AlCu6Ni (P4/mmm) | MACE-MPA-0 (machine-learned potential) | atomic volume 12.1 Å3/atom
Ni2N (Pbcn) | DFT-r2SCAN | atomic volume 9.4 Å3/atom
InGa5Te3Se3 (Cm), at 1 GPa | rev-vdW-DF2 | atomic volume 27.5 Å3/atom
alpha-GaAgO2 | CHGNet 0.3.0 (machine-learned potential) | atomic volume 12.6 Å3/atom [experiment: GaAgO2 (Pna21): volume = 13.59 Å³/atom (293 K, diffraction)]
Al5IrTa2 (C2/m) | DFT-r2SCAN | atomic volume 15.7 Å3/atom
NiPd2 (P-3m1) | DFT-PBEsol | atomic volume 13.4 Å3/atom
Nb2BaO6 (Pmma), +2.4% biaxial strain in the (001) plane | DFT-r2SCAN | atomic volume 14.5 Å3/atom [experiment: unstrained Nb2BaO6 (P21/c): volume = 13.86 Å³/atom (diffraction)]
GeHfS2Te2 (P-3m1) | vdW-DF-C09 | atomic volume 23.2 Å3/atom
Sc3BiN (Pm-3m) | DFT-r2SCAN | atomic volume 18.1 Å3/atom
BaNiSn3 (I4mm) | SevenNet-l3i5 (machine-learned potential) | atomic volume 26.2 Å3/atom
PtSn2S3Se3 (P3m1), at 3 GPa | CHGNet 0.3.0+D3(BJ) (machine-learned potential) | atomic volume 20.4 Å3/atom
GeSi7 (R-3m) | DFT-PBEsol | atomic volume 21.7 Å3/atom
Pd7NiB4 (Cm), -1.6% uniaxial strain along [001] | DFT-PBEsol | atomic volume 12.1 Å3/atom
Zn3Au5 (P4/mmm), +1% biaxial strain in the (001) plane | DFT-r2SCAN | atomic volume 16.2 Å3/atom
VNiLa2O6 (R-3) | DFT-r2SCAN (remark: not the ground state) | atomic volume 11.8 Å3/atom
ZnKRbS (F-43m) | AM05+U | atomic volume 30.3 Å3/atom
Fe6PtPd (Fm-3m), +1% uniaxial strain along [001] | DFT-PBEsol | atomic volume 12.4 Å3/atom
Au2Ag4Pd3Mn2 (C2/m), spins alternating (001) planes | DFT-PBEsol | atomic volume 15.6 Å3/atom
SnInNi3S2 (R-3m), +0.75% biaxial strain in the (0001) plane | HISS | atomic volume 16.0 Å3/atom
SnTi2PbO6 (Amm2), -0.5% uniaxial strain along [100] | DFT-PBEsol | atomic volume 13.0 Å3/atom
PtRbCsH4 (I-4m2) | DFT-HSE06 | atomic volume 23.2 Å3/atom
InSeBr (P2_1/m) | vdW-DF3-opt1 | atomic volume 27.7 Å3/atom
Ca2LaPt2PdGe3 (Amm2) | PET-OMat-S (machine-learned potential) | atomic volume 20.7 Å3/atom
HfRu2Cu (P4/mmm), at 4 GPa | DFT-PBEsol | atomic volume 14.1 Å3/atom